First-principles data

ZrSnSe4, two-dimensional crystal by GGA-PBE => a-axis length 3.793 Å, unit-cell parameter b 6.776 Å, mean nearest-neighbor separation 2.714 Å, z_max − z_min of the atomic positions 3.201 Å, shortest Sn–neighbor distance in the first coordination shell 2.725 Å, largest Sn–ligand distance in the first coordination shell 2.815 Å
rhombohedral ScCuO2, at p = 1.5 GPa by GGA-PBEsol => a-axis length 3.192 Å, lattice constant c 16.96 Å, mass density 4.675 g/cm³, mean nearest-neighbor separation 1.886 Å, shortest Cu–neighbor distance in the first coordination shell 1.813 Å, largest Cu–ligand distance in the first coordination shell 1.813 Å; vs measured: ScCuO2 (R-3m) at ambient pressure: a = 3.216, c = 17.089 Å (diffraction)
B2 NiAl (Pm-3m), at p = 12 GPa by r²SCAN => a-axis length 2.805 Å, mass density 6.445 g/cm³, mean nearest-neighbor separation 2.429 Å, shortest Al–neighbor distance in the first coordination shell 2.429 Å, largest Al–ligand distance in the first coordination shell 2.429 Å, (V − V0)/V0 -5.793 %; vs measured: NiAl (B2, Pm-3m) at ambient pressure: a = 2.882 Å; NiAl (Pm-3m) at ambient pressure: density 5850 kg/m³
ZrO2 (P4_2/nmc), +1.2% biaxial strain parallel to (001) by GGA-PBE => a-axis length 3.666 Å, lattice constant c 5.256 Å, mass density 5.793 g/cm³, mean nearest-neighbor separation 2.091 Å, shortest Zr–neighbor distance in the first coordination shell 2.091 Å, largest Zr–ligand distance in the first coordination shell 2.091 Å; vs measured: unstrained ZrO2 (tetragonal, P42/nmc): a = 5.11 Å (face-centred fluorite-type cell), density 6.1 g/cm³ (theoretical density)
Ga4PAs2Sb (P1) by GGA-PBEsol => a-axis length 4.041 Å, unit-cell parameter b 7.002 Å, lattice constant c 7.014 Å, mass density 5.160 g/cm³, mean nearest-neighbor separation 2.424 Å
TlNaPb2I6 (P4/mmm) by GGA-PBEsol => a-axis length 6.194 Å, lattice constant c 12.46 Å, mass density 4.875 g/cm³, mean nearest-neighbor separation 3.340 Å
LuNi2B2C (I4/mmm), +1% biaxial strain in the (110) plane by GGA-PBE => a-axis length 3.485 Å, lattice constant c 10.64 Å, mass density 8.378 g/cm³, mean nearest-neighbor separation 1.855 Å, shortest C–neighbor distance in the first coordination shell 1.498 Å, largest C–ligand distance in the first coordination shell 1.498 Å; vs measured: unstrained LuNi2B2C (I4/mmm): a = 3.462 Å (298 K)
Cd5SeTe4 (R3m), -2.4% biaxial strain parallel to (0001) by GGA-PBEsol => a-axis length 4.429 Å, lattice constant c 56.63 Å, mass density 5.962 g/cm³, mean nearest-neighbor separation 2.734 Å, shortest Cd–neighbor distance in the first coordination shell 2.630 Å, largest Cd–ligand distance in the first coordination shell 2.808 Å
RuWO5 (I4mm) by GGA-PBEsol => a-axis length 5.209 Å, lattice constant c 8.643 Å, mass density 5.169 g/cm³, mean nearest-neighbor separation 1.844 Å, shortest W–neighbor distance in the first coordination shell 1.791 Å, largest W–ligand distance in the first coordination shell 1.862 Å
Nb3AsP2 (Cm), +0.75% biaxial strain in the (001) plane by GGA-PBE => a-axis length 12.11 Å, unit-cell parameter b 3.424 Å, lattice constant c 10.06 Å, mass density 6.898 g/cm³, mean nearest-neighbor separation 2.556 Å, shortest P–neighbor distance in the first coordination shell 2.522 Å
Cu2CdSnO4 (C2/m) by GGA-PBEsol => a-axis length 11.80 Å, unit-cell parameter b 3.242 Å, lattice constant c 5.887 Å, mass density 6.332 g/cm³, mean nearest-neighbor separation 1.919 Å, lattice parameter β (conventional cell) 100.5 deg
In2NAs (P3m1), -1.5% biaxial strain parallel to (0001) by GGA-PBE => a-axis length 3.878 Å, lattice constant c 20.03 Å, mass density 6.083 g/cm³, mean nearest-neighbor separation 2.330 Å, shortest In–neighbor distance in the first coordination shell 2.178 Å, largest In–ligand distance in the first coordination shell 2.630 Å
LaMn2Si2 (I4/mmm) by GGA-PBE => a-axis length 4.010 Å, lattice constant c 10.63 Å, mass density 5.924 g/cm³, mean nearest-neighbor separation 2.537 Å, shortest Mn–neighbor distance in the first coordination shell 2.385 Å, largest Mn–ligand distance in the first coordination shell 2.385 Å; vs measured: a = 4.108, c = 10.685 Å (diffraction)
Cu2InAlO4 (C2/m) by GGA-PBEsol => a-axis length 11.50 Å, unit-cell parameter b 3.047 Å, lattice constant c 5.409 Å, mass density 5.893 g/cm³, mean nearest-neighbor separation 1.884 Å, lattice parameter β (conventional cell) 98.25 deg
CuPt-ordered In2AsSb (R3m), +0.75% biaxial strain in the (10-10) plane by GGA-PBEsol => a-axis length 4.449 Å, lattice constant c 22.05 Å, mass density 5.583 g/cm³, mean nearest-neighbor separation 2.693 Å, shortest Sb–neighbor distance in the first coordination shell 2.780 Å, largest Sb–ligand distance in the first coordination shell 2.837 Å
CoNi3Si2 (P2_1/m), +1.2% biaxial strain parallel to (001) by GGA-PBEsol => a-axis length 5.007 Å, unit-cell parameter b 3.695 Å, lattice constant c 6.929 Å, mass density 7.543 g/cm³, mean nearest-neighbor separation 2.288 Å, shortest Si–neighbor distance in the first coordination shell 2.260 Å
HfTiAg (I4mm) by GGA-PBEsol => a-axis length 3.070 Å, lattice constant c 11.58 Å, mass density 10.17 g/cm³, mean nearest-neighbor separation 2.846 Å, shortest Ag–neighbor distance in the first coordination shell 2.822 Å, largest Ag–ligand distance in the first coordination shell 3.070 Å
RbCoF4 (Amm2) by PBE+U => a-axis length 3.971 Å, unit-cell parameter b 16.15 Å, lattice constant c 9.283 Å
MoReTe4 (P-6m2), at p = 2 GPa by rVV10 => a-axis length 3.615 Å, lattice constant c 13.57 Å, mass density 8.573 g/cm³, mean nearest-neighbor separation 2.741 Å, shortest Mo–neighbor distance in the first coordination shell 2.762 Å, largest Mo–ligand distance in the first coordination shell 2.762 Å
GaAlAs2 (P3m1), at p = 0.5 GPa by GGA-PBE => a-axis length 4.038 Å, lattice constant c 13.29 Å, mass density 4.364 g/cm³, mean nearest-neighbor separation 2.476 Å, shortest Al–neighbor distance in the first coordination shell 2.472 Å, largest Al–ligand distance in the first coordination shell 2.485 Å
alpha-GeTe (R3m) by LDA => a-axis length 4.137 Å, lattice constant c 10.40 Å, mass density 6.470 g/cm³, mean nearest-neighbor separation 2.813 Å; vs measured: a = 4.173, c = 10.691 Å (300 K, diffraction), density 6.2 g/cm³ (approximate)
WMoSSe3 (P3m1), ε_[11-20] = +2%, uniaxial by PBE+D3(BJ) => a-axis length 3.253 Å, lattice constant c 12.54 Å, mass density 7.834 g/cm³, mean nearest-neighbor separation 2.486 Å, shortest S–neighbor distance in the first coordination shell 2.408 Å, largest S–ligand distance in the first coordination shell 2.424 Å
PdAuSn2 (P-3m1), ε_[0001] = -1%, uniaxial by GGA-PBEsol => a-axis length 4.175 Å, lattice constant c 5.534 Å, mass density 10.75 g/cm³, mean nearest-neighbor separation 2.746 Å, shortest Pd–neighbor distance in the first coordination shell 2.739 Å, largest Pd–ligand distance in the first coordination shell 2.767 Å
Rb3Au3Sb2 (R-3m) by GGA-PBE => a-axis length 6.662 Å, lattice constant c 21.98 Å, mass density 6.432 g/cm³, mean nearest-neighbor separation 3.094 Å, shortest Sb–neighbor distance in the first coordination shell 2.685 Å, largest Sb–ligand distance in the first coordination shell 2.685 Å; vs measured: a = 6.443, c = 21.69 Å (diffraction)